Simulation summary

Compound, Space group, expt., Functional, Result
YAuO2, "P6_3/mmc, no. 194", -, r²SCAN, ion-clamped dielectric constant (r²SCAN) 5.13
Sr2InIrO6, "C2/m, no. 12", -, r²SCAN, mass density 7.31 g/cm^3; energy relative to competing phases 10 meV atom⁻¹; atomisation energy per atom 5.09 eV per atom
SrAg2In3, "P6/mmm, no. 191", -, r²SCAN, mass density 7.26 g/cm^3; energy relative to competing phases 35 meV atom⁻¹; atomisation energy per atom 2.77 eV per atom; density of states at the Fermi energy 0.33 per eV per atom
MgI2, "Cmce, no. 64", -, r2SCAN+rVV10, calculated Eg (direct) 4.19 eV
OsO2, "Pnma, no. 62", "OsO2 (P42/mnm): density 11.37 g/cm³ (294.55 K, brown form), cohesive energy 5.47 eV per atom (heats of formation)", r²SCAN, mass density 11.84 g/cm^3; atomisation energy per atom 5.53 eV per atom
LaAuIn, "P-6m2, no. 187", -, r²SCAN, net spin moment 0.00 μB per atom
LiNiSbO4, "Imma, no. 74", -, r²SCAN, atomic volume 11.1 Å3/atom
3R-GaSe, -, GaSe (P63/mmc): volume 24.13 Å³/atom (diffraction), rev-vdW-DF2, atomic volume 25.0 Å3/atom
Li4MnO2F3, "C2/m, no. 12", -, r²SCAN, maximum local magnetic moment 3.19 μB; μ0M 0.00 T; energy gain of the FM state over the most stable alternative spin configuration -97 meV per magnetic atom
Cs3CdI5, "I4/mcm, no. 140", -, r2SCAN+rVV10, atomic volume 46.9 Å3/atom
B2 CoGa, Pm-3m, -, r²SCAN, bulk modulus K 186 GPa
CoNi3Pd4, P4/mmm, -, r²SCAN, calculated VBM–CBM gap 0.00 eV
K2PdSe2, Immm, -, DD-r2SCANH with spin-orbit coupling, DD-r²SCANH Eg(min. direct) − Eg(fundamental) 0.64 eV
Cs3TaS4, I-43m, -, DD-r2SCANH with spin-orbit coupling, calculated VBM–CBM gap 4.86 eV
KVMoO6, P21, -, r2SCAN+rVV10, calculated VBM–CBM gap 2.75 eV
Bi2O3, "Pnma, no. 62", Bi2O3 (P-421c): volume 16.88 Å³/atom (diffraction), GGA-PBE, atomic volume 16.8 Å3/atom
Rb3BeF5, P-43m, -, GGA-PBE, atomic volume 20.3 Å3/atom
Bi2CrO6, "I-42m, no. 121", -, r2SCAN+rVV10, atomic volume 14.7 Å3/atom
MnP2, C2/m, -, r²SCAN, maximum local magnetic moment 1.22 μB; μ0M 0.00 T; Fermi-level spin polarization magnitude 0.0 %; energy gain of the FM state over the most stable alternative spin configuration -82.3 meV per magnetic atom
MnFe3B, "Cmcm, no. 63", -, r²SCAN, net spin moment 1.98 μB per atom
Cs3CoFeO5, "P2_1/m, no. 11", -, r2SCAN+U, maximum local magnetic moment 3.55 μB; μ0M 0.00 T; energy gain of the FM state over the most stable alternative spin configuration -282 meV per magnetic atom
CsSbSiS4, "P2_1, no. 4", -, GGA-PBE, net spin moment 0.00 μB per atom
CaEuS2, "P4/mmm, no. 123", -, r²SCAN, maximum local magnetic moment 6.76 μB; μ0M 0.84 T; Fermi-level spin polarization magnitude 92 %; energy gain of the FM state over the most stable alternative spin configuration 4 meV per magnetic atom
La2Hf4O11, "R-3c, no. 167", -, r2SCANh, calculated Eg (direct) 4.45 eV; calculated fundamental gap including spin–orbit effects 4.36 eV; mass density 8.83 g/cm^3; energy relative to competing phases 68 meV atom⁻¹
Cs2MnCl5, "P4/mmm, no. 123", -, r2SCAN+U+rVV10, atomic volume 32.3 Å3/atom
KCuRu2O6, "C2/m, no. 12", -, r2SCAN+rVV10, formation energy per atom -1.17 eV per atom
inverse spinel NiCo2O4, "Imma, no. 74", -, r2SCAN+U, formation energy per atom -1.20 eV per atom
HfW2O8, C2/c, -, r2SCANh, formation energy per atom -2.67 eV per atom
AgCuF5, C2/c, -, HSE, calculated Eg (direct) 2.21 eV
LiMnCl3, "R3c, no. 161", -, r2SCAN+U, atomic volume 20.5 Å3/atom
FeScRu2O8, "P2/c, no. 13", -, r2SCAN+U, maximum local magnetic moment 3.89 μB; μ0M 0.00 T
Li2ZnWO5, "P4/nmm, no. 129", -, r²SCAN, net spin moment 0.00 μB per atom